Calculated properties

La₄Al₃FeO₁₂ (No. 229), -1.2% biaxial strain in the (001) plane
functional: LDA
magnetic moment: 0.25 μB per atom

Ta₃W₂N₅ (No. 38)
functional: LDA
volume: 10.2 Å³ per atom

Na₃Cl₂Br (No. 139), +2% biaxial strain in the (110) plane
functional: GGA-PBEsol
lattice constant a: 4.068 Å
lattice constant c: 17.44 Å
density: 2.530 g/cm³
mean distance to the nearest neighbour: 2.817 Å
shortest distance from Br to its first shell of neighbours: 2.836 Å
longest distance from Br to its first shell of neighbours: 2.986 Å

SrSi2 (P4132), -4.5% biaxial strain in the (111) plane, other dimensions held
functional: r²SCAN
lowest optical phonon at the zone centre (negative if imaginary): 72.08 cm⁻¹

Sc₂YInO₆ (No. 8)
functional: LDA
computed smallest direct gap: 3.345 eV

FeCoNi₂ (No. 216), at 6 GPa
functional: GGA-PBE
density of states within about 0.2 eV of the Fermi level: 1.101 states/eV per atom
mean Fermi velocity: 2.209 10⁵ m/s
spin polarisation near the Fermi level: -69.45 %
largest spin moment on one atom: 2.666 μB

SiC (P3m1), +1.2% biaxial strain in the (10-10) plane
functional: EDIP (force field)
volume: 10.6 Å³ per atom
measured: unstrained SiC (24-layer polytype, R3m): volume 10.37 Å³/atom (diffraction)

bismuth antimonate (No. 65)
functional: MACE-MPA-0 (machine-learned potential)
lowest optical phonon at the zone centre (negative if imaginary): 82.71 cm⁻¹

Na₂HCl (No. 166), -2.4% biaxial strain in the (0001) plane
functional: GGA-PBEsol
lowest optical phonon at the zone centre (negative if imaginary): 137.0 cm⁻¹
mean electronic relative permittivity: 2.881

GaAlAs₂ (No. 156), P3m1 order with 50% unlike pairs
functional: SevenNet-l3i5 (machine-learned potential)
volume: 23.7 Å³ per atom

Sb₂TiScO₆ (No. 87), at 12 GPa
functional: PET-MAD-S 1.6 (machine-learned potential)
volume: 11.5 Å³ per atom

Si₅C₄Ge (No. 44)
functional: PET-OMat-S (machine-learned potential)
shear modulus (Hill average): 126.3 GPa
Young's modulus (Hill average): 301.4 GPa
Poisson's ratio (Hill average): 0.193
Vickers hardness (empirical estimate): 19.08 GPa
longitudinal speed of sound in a polycrystal: 9.617 km/s
transverse speed of sound in a polycrystal: 5.934 km/s

Fe9Pt2Pd (P4/mmm)
functional: EAM (force field)
bulk modulus: 151 GPa

cubic perovskite BTO
functional: HSE03
computed band gap: 3.01 eV
measured: band gap 3.41 eV (thermal gap from high-temperature equilibrium conductivity (above 600 C), conductivity minimum vs PO2)

Au₂ClBr (No. 109), -2.4% biaxial strain in the (001) plane
functional: PBE0@PBE
computed band gap: 3.58 eV

InAuSb₂ (No. 160)
functional: GGA-PBE
density of states within about 0.2 eV of the Fermi level: 0.668 states/eV per atom
mean Fermi velocity: 5.575 10⁵ m/s